Simulation summary

Compound  Symmetry  Case  Functional  Remark  Result  measured
vacancy-ordered double perovskite cesium hexabromohafnate(111) surface  -  18.7 Å slab  HSE12s  -  VBM depth below vacuum 7.17 eV  -
SnMnTl2Br6  #148  -  MS0  -  formation enthalpy -0.92 eV per atom  -
Bi3Mg4K2Rb2Sb  #107  -  r2SCAN+rVV10  doubtful: it includes the strain energy of another functional's geometry  formation enthalpy -0.63 eV per atom  -
TaHf4VC6  #1  neutral C-site vacancy (next to 4 Hf and 2 V), periodic cell with 36 atoms  r2SCAN+SOC  -  DOS near E_F (about ±0.4 eV) 0.260 states/eV per atom  -
MnInI3(001) surface  #12  10.6 Å slab  optB88-vdW  not the ground state; doubtful: it includes the strain energy of another functional's geometry  surface energy σ 0.17 J/m^2  -
eulytine (bismuth orthosilicate)  -  substitutional Co impurity at the Si site, sublattice concentration 1/6  GGA-PBEsol  -  total spin magnetic moment of the cell 5 μB; largest single-site spin moment (m_max) 2.880 μB  -
NiTi4Ge3  #140  -  GGA-PBEsol  -  DOS near E_F (about ±0.4 eV) 0.975 states/eV per atom; degree of spin polarisation around E_F -0.43 %; Hill-averaged shear modulus G_H 62.78 GPa; aggregate Young's modulus Y (VRH) 165.6 GPa; elastic constant C11 279.6 GPa; elastic constant C12 112.8 GPa  -
Zn2Ba2SeS3  #6  -  MACE-MPA-0 (machine-learned potential)  -  formation enthalpy -1.33 eV per atom  -
stannite CdAg2GeSe4  -  substitutional Ni impurity at the Ag site, sublattice concentration 1/10  DFT-LDA  -  total spin magnetic moment of the cell 1.074 μB; largest single-site spin moment (m_max) 0.658 μB  -
LaSrSi3  #63  neutral La antisite on the Sr site, periodic cell with 30 atoms  BLYP  -  DOS near E_F (about ±0.4 eV) 0.576 states/eV per atom  -
L12 InPt3  -  substitutional Pb impurity at the In site, 12.5% Pb-doped  HSE  -  DOS near E_F (about ±0.4 eV) 0.548 states/eV per atom  -
GaNaGeO4  #82  substitutional Cd impurity at the Ga site, sublattice concentration 1/5  DD-RSH-CAM  doubtful: the run may have ended in a false, metastable or unconverged electronic or spin state  calculated largest E_g near the Fermi energy 4.440 eV; calculated ε(lowest unoccupied) − ε(highest occupied) 0.000 eV; largest single-site spin moment (m_max) 0.258 μB  -
CaSrTe4  #125  -  TPSS  doubtful: it includes the strain energy of another functional's geometry  formation enthalpy -1.19 eV per atom  -
Ti2Te(001) surface  #139  13.1 Å slab  HSE  -  WF 4.12 eV  -
SnInNi6  #187  -  DFT-LDA  -  DOS near E_F (about ±0.4 eV) 1.117 states/eV per atom  -
KAs  P212121  (001) surface, 5.8 Å film  r2SCAN+D3(BJ)  -  EA 0.85 eV  -
Fe4ScAs2  #136  -  HISS  -  calculated bandgap energy 0.00 eV  -
CdPbOCl2(010) surface  #14  12.1 Å slab  GGA-PBEsol  -  EA 3.60 eV  -
SnAu4Mg2  #12  substitutional Ga impurity at the Au site (next to 8 Au and 6 Mg), sublattice concentration 1/24  GGA-PBEsol  -  DOS near E_F (about ±0.4 eV) 0.281 states/eV per atom  -
YRh2Sn  I4/mmm  (100) surface, 11.1 Å film  r²SCAN  -  mean distance to the closest neighbouring atom 2.771 angstrom; distance between the top and bottom atomic planes of the slab 9.379 angstrom; minimum distance between any two atoms 2.657 angstrom  -
ZnRuTi2  #123  substitutional Ga impurity at the Zn site, sublattice concentration 1/8  DFT-LDA  -  DOS near E_F (about ±0.4 eV) 0.610 states/eV per atom  -
CuCo3(110) surface  #123  3.5 Å slab  PET-OMat-S (machine-learned potential)  -  surface energy σ 2.23 J/m^2  -
SnHgCu2S4  #121  substitutional Pb impurity at the Sn site, sublattice concentration 1/4  HSE  -  calculated largest E_g near the Fermi energy 0.382 eV; calculated ε(lowest unoccupied) − ε(highest occupied) 0.382 eV  undoped SnHgCu2S4 (I-42m): band gap = 0.83 eV (powder, UV/Vis/NIR diffuse reflectance)
La2NTe  #66  substitutional Br impurity at the Te site, sublattice concentration 1/8  HSE12s  -  DOS near E_F (about ±0.4 eV) 0.463 states/eV per atom  -
MgPt6Pd  Fm-3m  Al substituting for Mg, 1 in 4  r²SCAN  -  DOS near E_F (about ±0.4 eV) 0.938 states/eV per atom  -
GaCu2Pt5(100) surface  #55  10.7 Å slab  PET-OMAD-S (machine-learned potential)  -  surface energy σ 2.01 J/m^2  -
CdHgTe2  P3m1  Al substituting for Cd (site 3 of 3), 1 in 9  HSE  doubtful: it includes the strain energy of another functional's geometry  ΔE_sub 0.89 eV  -
InAl3P4  Cm  (010) surface, 5.9 Å film  r²SCAN  -  EA 4.31 eV  -
In6ZnSiN8  #111  substitutional Sb impurity at the Si site, sublattice concentration 1/4  r2SCAN+rVV10  doubtful  total spin magnetic moment of the cell 0.500 μB; largest single-site spin moment (m_max) 0.025 μB  -
Nb2HfSr3O9  #123  neutral O-site vacancy (site 2 of 4), periodic cell with 30 atoms  r2SCAN-L  -  DOS near E_F (about ±0.4 eV) 0.207 states/eV per atom  -
Au2NiPt3Co2  #2  -  GGA-PBEsol  -  mean atomic volume 14.0 Å³/atom  -
GaCuOS(001) surface  #14  14.7 Å slab  PET-OMat-S (machine-learned potential)  -  surface energy σ 0.55 J/m^2  -